Formula, Symmetry, Case, measured, Theory, Volume [Å³ per atom]
rhombohedral Na4P2Zn, "R-3m, rhombohedral", -, -, r2SCAN, 24.7
Co4CuSe8, F-43m, +1% biaxial strain in the (111) plane, -, PBEsol, 18.1
CaAg6Ga2, P4/mmm, -, -, HSE06, 19.4
tetragonal Ge2MoZr2, "P4/mbm, tetragonal", -, -, MACE-MPA-0 (machine-learned potential), 18.0
tetragonal Co2PdSi2, "P4/mbm, tetragonal", -, -, PBEsol, 11.5
In2AlN2As, P3m1, -1% biaxial strain in the (0001) plane, -, PBEsol, 17.1
C2H3N, P21/c, -, "volume = 9.72 Å³/atom (293 K, diffraction)", LDA, 8.5
PtFe5, C2/m, spins ferromagnetic, -, HSE06, 12.9